First-principles data

## TaP (space group P-6m2), on the lattice of MoP
DFT-PBEsol results
resistivity ρ at 300 K: 14.3 μΩ-cm
measured: unstrained TaP (I41md): resistivity = 77.98 μΩ cm (single crystal, in the basal plane, 300 K, dc transport in a PPMS)

## tetragonal perovskite PbTiO$_3$, (001) in-plane biaxial strain of -1%
PBEsol on HSE06 bands + spin-orbit coupling results
directionally averaged hole mobility at room temperature: 68.08 cm2/V·s
average μ$_h$ in the strain plane at room temperature: 85.44 cm2/V·s
μ$_h$ (300 K, perpendicular to the strained plane): 33.36 cm2/V·s

## β-cristobalite SiO$_2$ (space group I$\bar{4}$2d, tetragonal), (001) in-plane biaxial strain of -3%
PET-OMAD-S (machine-learned potential) results
total energy per atom referenced to zero strain: 3.315 meV per atom
average in-plane stress (σ$_{xx}$ + σ$_{yy}$)/2 (tensile > 0): -1.165 GPa

## t-ZrO$_2$, external pressure of 7.5 GPa
PET-MAD-S 1.6 (machine-learned potential) results
lattice thermal conductivity at room temperature, averaged over x, y and z: 7.863 W/mK
κ$_{lat}$ ⊥ c at room temperature: 8.537 W/mK
lattice thermal conductivity parallel to c (300 K): 6.516 W/mK
isotropic average of the lattice thermal conductivity tensor at room temperature in the absence of isotopic disorder: 7.909 W/mK
measured: ZrO2 (P42/nmc) at ambient pressure: thermal conductivity = 2.3 W/(m K) (TZP ceramic); ZrO2 (tetragonal, P42/nmc) at ambient pressure: thermal conductivity = 2.5 W/(m K) (ceramic, 293 K, Y2O3-stabilised (Y-TZP))

## LaCu$_2$ (space group P6/mmm, hexagonal)
DFT (r2SCAN) results
mean density of states in a window of roughly ±0.2 eV centred on E$_F$: 0.585 states/eV per atom
average Fermi velocity: 5.694 10⁵ m/s
polycrystalline shear modulus in the Voigt-Reuss-Hill approximation: 16.89 GPa
VRH-averaged elastic modulus E: 47.01 GPa
c$_{11}$: 108.7 GPa
c$_{12}$: 81.75 GPa

## Hf$_4$CN$_2$ (space group I4/mmm, tetragonal)
PET-MAD-S 1.6 (machine-learned potential) results
bulk modulus: 191 GPa

## alpha-NaAlO$_2$ (space group R$\bar{3}$m, rhombohedral)
DFT-PBEsol results
volumetric mass density: 3.584 g/cm^3
average nearest-neighbor distance ⟨d$_{NN}$⟩: 2.040 Å
lattice constant a: 2.875 Å
c-axis length: 15.92 Å
average distance from the Na site to its 6 nearest neighbors: 2.339 Å
measured: density = 3.61 g/cm³ (α-NaFeO2 type, high-pressure form, synthesised at 110 kbar and 900 C), a = 2.868, c = 15.88 Å (α-NaFeO2 type)

## Sr$_4$Cl$_7$F (space group P$\bar{4}$3m, cubic)
DFT (LDA) results
ΔE$_f$: -2.86 eV/atom